Simulation summary

formula & space group & system & functional & remark & result & experiment \\
\hline
Sn$_6$SiO$_8$ & #216 & - & DFT (PBEsol) & - & V/N 18.2 Å³/atom & Sn6SiO8 (P63mc): volume = 18.77 Å³/atom (diffraction) \\
AgAs$_2$F$_{12}$ & #2 & - & HSE06+D3(BJ) & - & V/N 13.7 Å³/atom & - \\
SrClBr & #11 & - & RS-DDH & - & calculated VBM–CBM gap 7.65 eV & - \\
SnHf$_3$CGe$_3$ & #156 & - & r2SCAN meta-GGA & - & ρ 7.407 g/cc; mean nearest-neighbour (NN) spacing 2.449 angstrom; lattice parameter a 4.064 angstrom; c 13.85 angstrom; avg. 1NN shell distance (Hf site) 2.542 angstrom & - \\
InBPSb & #160 & uniaxial ε_[0001] = -1.5%, ε$_⊥$ = 0 & r2SCAN meta-GGA & - & mean nearest-neighbour (NN) spacing 2.188 angstrom; min. Sb–1NN distance 2.383 angstrom; maximum distance from Sb to its first-shell neighbors 2.383 angstrom & - \\
Cu3AuN & Pm-3m & - & rev-vdW-DF2 & - & DOS within ~0.2 eV of E$_F$ 0.461 states/eV per atom & - \\
Si$_2$STe$_3$ & #8 & - & r²SCAN+D3(BJ) & - & hole effective mass (harmonic mean over directions) 1.363 m_0; highest zone-center phonon frequency of the computed cell 522.0 1/cm & - \\
AlB$_2$N$_2$P & #119 & 5 GPa & r2SCAN meta-GGA & - & V/N 9.2 Å³/atom & - \\
Pt4Ge & Cmmm & - & r²SCAN+SOC & - & DOS within ~0.4 eV of E$_F$ 0.571 states/eV per atom & - \\
AgCu$_2$PS$_4$ & #31 & uniaxial strain ε = +1.6% along [010] & DFT (PBEsol) & doubtful & ε(0) 10.9 & - \\
GeGaSbSe & #156 & - & rev-vdW-DF2 & - & V/N 27.2 Å³/atom & - \\
NbTiGe$_2$ & #10 & - & r2SCAN meta-GGA & - & λ 0.633; electron mean free path (EMFP) at 300 K 4.253 nm & - \\